Q: What does GGA-PBEsol give for beta-Cr2N?
A: The lattice parameter a is 4.720 Å and the c is 4.358 Å.
In the lab, Cr2N (P-31m) shows a = 4.76, c = 4.438 Å (hexagonal).

Q: What does GGA-PBEsol give for Ti in P6/mmm, hexagonal?
A: The lattice parameter a is 4.515 Å, the c is 2.799 Å, the D_calc is 4.825 g/cm³, the average distance from each atom to its closest neighbor is 2.671 Å and the minimum interatomic distance is 2.607 Å.
When Ti (P6/mmm) is measured, a = 4.625, c = 2.813 Å (ω, hexagonal, 298 K). When Ti (hexagonal, P63/mmc) is measured, the density is 4.507 g/cm³ (298 K).

Task: estimate the GGA-PBEsol result for NiTiGe2 in Pmn21, orthorhombic.
Answer: lattice parameter a 3.872 Å, unit cell dimension b 5.763 Å, c 5.131 Å, D_calc 7.303 g/cm³, average distance from each atom to its closest neighbor 2.443 Å and minimum interatomic distance 2.402 Å

Task: estimate the GGA-PBE result for Ti2TaC3 in Immm, orthorhombic.
Answer: lattice parameter a 3.103 Å, unit cell dimension b 4.392 Å, c 9.303 Å, D_calc 8.192 g/cm³, average distance from each atom to its closest neighbor 2.182 Å and minimum interatomic distance 2.174 Å

Task: estimate the PBE+D3(BJ) result for P_Se (site 4 of 6) in Hf4SSe6Te in Pm, monoclinic (1 of 12 replaced).
Answer: lattice parameter a 6.421 Å, unit cell dimension b 3.704 Å, c 12.18 Å, mean dopant-site bond length (CN = 3) 2.543 Å and relative variation of the volume per atom -1.732 %

Task: estimate the GGA-PBE result for Sn substituting for Sb (site 1 of 2) in Al5PAs2Sb2 in Cm (1 in 6).
Answer: lattice parameter a 13.83 Å, unit cell dimension b 4.092 Å, c 10.26 Å, mean dopant-site bond length (CN = 4) 2.659 Å and relative variation of the volume per atom 0.026 %

Task: estimate the GGA-PBE result for ordered Sn0.375Si0.625 in R3m, rhombohedral.
Answer: lattice parameter a 4.186 Å and c 41.10 Å

Task: estimate the GGA-PBE result for As_Ge in orthorhombic NiGe (1 of 16 replaced).
Answer: lattice parameter a 5.360 Å, unit cell dimension b 3.523 Å, c 5.828 Å, mean dopant-site bond length (CN = 6) 2.425 Å and relative variation of the volume per atom 0.197 %

Task: estimate the GGA-PBEsol result for In substituting for Au in hcp Au in P63/mmc (1 in 36).
Answer: lattice parameter a 2.888 Å, c 4.809 Å, mean dopant-site bond length (CN = 12) 2.910 Å and relative variation of the volume per atom 0.294 %

Task: estimate the PBE+D3(BJ) result for Co_Ni in O1-NiO2 (biaxial ε_∥ = -0.5% on (0001), doping level 1/9).
Answer: lattice parameter a 2.804 Å, c 4.387 Å, mean dopant-site bond length (CN = 6) 1.869 Å and relative variation of the volume per atom -0.485 %

Task: estimate the r²SCAN result for Sb substituting for Si (site 1 of 4) in TiPt2PdSi4 in Pm (6.25% Sb).
Answer: lattice parameter a 5.593 Å, unit cell dimension b 3.560 Å, c 6.250 Å, mean dopant-site bond length (CN = 8) 2.734 Å and relative variation of the volume per atom 2.220 %

Q: What does GGA-PBEsol give for Ba substituting for K in KLaTi2O6 in Pmm2 (1 in 4)?
A: The lattice parameter a is 3.912 Å, the unit cell dimension b is 7.805 Å, the c is 3.904 Å, the mean dopant-site bond length (CN = 12) is 2.818 Å and the relative variation of the volume per atom is 1.089 %.

Q: What does PBE+D3(BJ) give for As_Se in BiSbSeTe2 in R3m, rhombohedral (doped with 7.69% arsenic)?
A: The lattice parameter a is 4.231 Å, the c is 29.73 Å, the mean dopant-site bond length (CN = 6) is 2.968 Å and the relative variation of the volume per atom is 0.041 %.

Task: estimate the GGA-PBEsol result for ordered Mg0.25Zn0.75Te in Amm2, orthorhombic (with -0.75% equibiaxial strain applied parallel to (001)).
Answer: lattice parameter a 4.314 Å, unit cell dimension b 8.652 Å and c 12.46 Å

Task: estimate the GGA-PBE result for Cu substituting for Cd (site 3 of 3) in Cd3ZnSeTe3 in R3m (1 in 12).
Answer: lattice parameter a 4.466 Å, c 44.22 Å, mean dopant-site bond length (CN = 4) 2.606 Å and relative variation of the volume per atom -2.273 %

Task: estimate the r²SCAN result for Pt2Ga3 in P-3m1.
Answer: lattice parameter a 4.238 Å and c 5.263 Å
As measured, Pt2Ga3 (P-3m1) has a = 4.22, c = 5.17 Å (D5_13).

Q: What does r²SCAN give for Sn_As (site 1 of 2) in ordered AlP0.6As0.4 in R3m, rhombohedral (1 of 6 replaced)?
A: The lattice parameter a is 3.939 Å, the c is 48.74 Å, the mean dopant-site bond length (CN = 4) is 2.597 Å and the relative variation of the volume per atom is 1.893 %.

Q: What does GGA-PBE give for FeB in Cmcm, orthorhombic?
A: The lattice parameter a is 2.892 Å, the unit cell dimension b is 7.527 Å, the c is 2.947 Å, the D_calc is 6.902 g/cm³, the average distance from each atom to its closest neighbor is 1.971 Å and the minimum interatomic distance is 1.805 Å.
In experiments on FeB (Cmcm), a = 2.951, b = 7.564, c = 2.953 Å (powder, X-ray diffraction, on the paper's own axes). In experiments on FeB (Pnma), the density is 6.75 g/cm³.

Q: What does PBE+D3(BJ) give for TiSSe in P3m1, trigonal?
A: The lattice parameter a is 3.415 Å, the c is 5.739 Å, the D_calc is 4.553 g/cm³, the average distance from each atom to its closest neighbor is 2.449 Å and the mean interlayer d-spacing is 5.739 Å.

Task: estimate the GGA-PBEsol result for In2CuTe4 in I-4, tetragonal.
Answer: lattice parameter a 5.988 Å and c 11.99 Å

Task: estimate the GGA-PBEsol result for ZnHgMgTe3 in P3m1, trigonal.
Answer: lattice parameter a 4.486 Å and c 10.97 Å

Q: What does GGA-PBE give for Fe_Zn (site 1 of 5) in Zn5CdO6 in P3m1, trigonal (1 of 15 replaced)?
A: The lattice parameter a is 3.320 Å, the c is 16.35 Å, the mean dopant-site bond length (CN = 4) is 1.946 Å and the relative variation of the volume per atom is 0.022 %.

Q: What does r²SCAN give for wurtzite InP in P63mc?
A: The lattice parameter a is 4.169 Å, the c is 6.845 Å, the D_calc is 4.699 g/cm³, the average distance from each atom to its closest neighbor is 2.556 Å and the minimum interatomic distance is 2.556 Å.
In the lab, InP (P63mc) shows a = 4.142, c = 6.801 Å (nanostructure, X-ray diffraction). In the lab, InP (cubic -43m, F-43m) shows a density of 4787 kg/m³.

Task: estimate the LDA result for Te_Sb in AlInAsSb in P3m1, trigonal (1 of 9 replaced).
Answer: lattice parameter a 4.263 Å, c 7.091 Å, mean dopant-site bond length (CN = 4) 2.793 Å and relative variation of the volume per atom 0.203 %

Task: estimate the PBE+D3(BJ) result for VMoS3Se in P3m1, trigonal.
Answer: lattice parameter a 3.182 Å and c 11.92 Å

Q: What does GGA-PBEsol give for Sb_Sn in SnCdO3 in R32, rhombohedral (1 of 6 replaced)?
A: The lattice parameter a is 5.593 Å, the c is 14.44 Å, the mean dopant-site bond length (CN = 6) is 2.066 Å and the relative variation of the volume per atom is 0.945 %.

Q: What does GGA-PBE give for α-Si3N4 in P31c?
A: The lattice parameter a is 7.809 Å and the c is 5.660 Å.
Experimentally, Si3N4 (P31c) has a = 7.8 Å (α, hexagonal).

Q: What does GGA-PBE give for trigonal Te (remark: doubtful)?
A: The lattice parameter a is 4.478 Å, the average distance from each atom to its closest neighbor is 2.914 Å and the minimum interatomic distance is 2.914 Å.
As measured, Te (P3121) has a = 4.457, c = 5.927 Å (hexagonal).

Q: What does GGA-PBEsol give for Al2FeO4 in Fd-3m, cubic?
A: The lattice parameter a is 8.124 Å.
As measured, it has a = 8.15 Å (hercynite, spinel, 298 K, X-ray diffraction).

Task: estimate the GGA-PBEsol result for Sn_Sb in a sheet of GeBiSbTe4 (1 of 4 replaced).
Answer: lattice parameter a 4.217 Å, thickness between the outermost atoms 10.99 Å, mean dopant-site bond length (CN = 6) 3.075 Å and relative change in area per atom -0.006 %

Q: What does r²SCAN give for SnGeSi10 in Cm, monoclinic?
A: The lattice parameter a is 14.56 Å, the unit cell dimension b is 3.905 Å and the c is 9.372 Å.

Q: What does GGA-PBEsol give for 9R Li in R-3m?
A: The lattice parameter a is 3.079 Å and the c is 22.38 Å.
Experiment gives it a = 3.101, c = 22.765 Å (9-layer polytype, polycrystal, 20 K, neutron powder diffraction by Berliner et al.).